{"compound": "BiNbTe₄", "space_group": "Imma, #74", "system": "-1% (010) biaxial strain", "method": "PET-OMAD-S (machine-learned potential)", "volume [Å³ per atom]": 32.3}
{"compound": "6H-SiC", "space_group": "P63mc", "system": "started as P63mc (form 2)", "method": "GFN1-xTB (tight binding)", "volume [Å³ per atom]": 11.3, "experiment": "volume = 10.36 Å³/atom (6-layer polytype, diffraction)"}